First-principles data

Compound  Space group  System  Theory  Remark  Result  experiment
GdBiO$_3$  #8  N$_\text{O}$ center (site 4 of 4), 16.7% N substitution  GAM  -  net spin magnetisation per cell 15 Bohr magnetons; highest spin magnetic moment among all atomic sites 6.744 Bohr magnetons  -
In$_2$GaP$_3$  #8  V$_\text{Ga}^{0}$ center (site 1 of 2), 36-atom host supercell, chemical potentials taken from the elemental phases  vdW-DF2  doubtful: it includes the strain energy of another functional's geometry  defect formation enthalpy ΔH$_f$ 3.3 eV  -
ScHf$_4$Rh$_5$  #123  (101) slab, film thickness 6.3 Å  DFT-HSE06  -  electron work function 3.9 eV  -
VCr8  I4/mmm  -  DFT-PBEsol  -  heat of formation 0.0 eV atom⁻¹  -
Y$_3$Pd$_2$Cu  #164  Li$_\text{Pd}$ center (site 3 of 3), on 1 of 12 sublattice sites  DFT-r2SCAN  -  a-axis lattice constant 4.941 Å; lattice parameter c 12.13 Å; mean distance between the dopant and its 8 nearest neighbours 3.086 Å; volumetric strain based on volume per atom 0.586 %  -
V$_5$W$_3$Pd$_4$  #107  -  vdW-DF2  doubtful: it includes the strain energy of another functional's geometry  excess enthalpy over a mechanical mixture of P4/nmm V$_2$Pd and P4/nmm W$_2$Pd 24.98 meV atom⁻¹  -
CaMgGa$_3$  #119  (100) slab, film thickness 4.2 Å  DFT-PBEsol  -  specific surface energy 0.9 J m-2  -
V$_2$MoFe  #123  C$_\text{i}^{0}$ center, 32-atom host supercell, chemical potentials taken from the elemental phases  MACE-MPA-0 (machine-learned potential)  -  defect formation enthalpy ΔH$_f$ -0.4 eV  -
inverse Heusler Mn$_2$CoGa  #216  (110) slab, film thickness 6.0 Å  DFT-r2SCAN  doubtful: the reference from which the result counts may be unsound  specific surface energy 1.6 J m-2  -
Y3Pd2Zn  P-3m1  -  DFT-r2SCAN  -  DOS near E$_F$ (about ±0.4 eV) 0.622 states/eV per atom  -
V$_4$MoCr$_3$  #47  v$_\text{V}^{0}$ center (next to 4 Cr and 4 Mo), 32-site supercell  DFT-r2SCAN  -  mean outward NN displacement Δr around the defect -0.070 Å; maximum host-atom displacement 0.113 Å  -
HfSnS$_2$Te$_2$  #156  Bi$_\text{Te}$ center (site 4 of 4), on 1 of 12 sublattice sites  rVV10  -  DOS near E$_F$ (about ±0.4 eV) 0.411 states/eV per atom  -
hexagonal WC  P-6m2  V substituting for W, 1 in 18  DFT (LDA)  -  DOS near E$_F$ (about ±0.4 eV) 0.222 states/eV per atom  -
In4GaAl2As7  R3m  neutral Al vacancy (site 2 of 2), 42-atom cell, from the pure elements  SevenNet-0 (machine-learned potential)  -  defect formation enthalpy ΔH$_f$ 2.4 eV  -
BaHfWN$_4$  #11  -  DFT-HSE06  -  smallest interatomic separation 1.783 Å  -
Ta3Mo  P-1  -  DFT-HSE06  -  DOS near E$_F$ (about ±0.4 eV) 0.839 states/eV per atom  -
VWMoRu  #216  Mo$_\text{W}^{0}$ center, 32-atom host supercell, chemical potentials taken from the elemental phases  DFT (LDA)  doubtful: it includes the strain energy of another functional's geometry  defect formation enthalpy ΔH$_f$ 0.1 eV  -
TiMoC  #160  (11$\bar{2}$0) slab, film thickness 4.5 Å  DFT-r2SCAN  -  specific surface energy 3.2 J m-2  -
BP  #136  -  PET-MAD-S 1.6 (machine-learned potential)  -  c$_{44}$ 135.9 GPa; Poisson's ratio from the Hill-averaged bulk and shear moduli 0.178; empirically estimated Vickers hardness 19.40 GPa; longitudinal sound speed in the polycrystalline material 10.79 km s⁻¹; transverse sound velocity v$_t$ of the polycrystalline aggregate 6.750 km s⁻¹; Debye temperature (elastic) 958.8 K  BP (F-43m): Poisson's ratio = 0.19, Debye temperature = 950 K (calorimetric, T→0 limit from published cryogenic heat capacities); BP (sphalerite (L.T.), F-43m): microindentation hardness = 37 GPa
YPd$_6$Sb$_4$  #187  V$_\text{Sb}^{0}$ center (6-fold site), 33-site supercell  DFT-PBEsol  -  DOS near E$_F$ (about ±0.4 eV) 0.479 states/eV per atom  -
Zr$_6$BiSb  #200  Sn$_\text{Sb}$ center, on 1 of 8 sublattice sites  SOGGA  -  DOS near E$_F$ (about ±0.4 eV) 1.334 states/eV per atom  -
AlB$_4$P$_3$As$_2$  #160  O$_\text{P}$ center (site 1 of 3), on 1 of 12 sublattice sites  SevenNet-l3i5 (machine-learned potential)  -  substitution energy E$_{sub}$ 0.0 eV  -
CuAlSe$_2$  #84  (101) slab, film thickness 16.7 Å  DFT (LDA)  -  EA 3.6 eV  -
Ba4Ti3O10  Fmm2  V substituting for Ti (site 1 of 2), 1 in 6  r²SCAN+D3(BJ)-ATM  -  substitution energy E$_{sub}$ 2.4 eV  -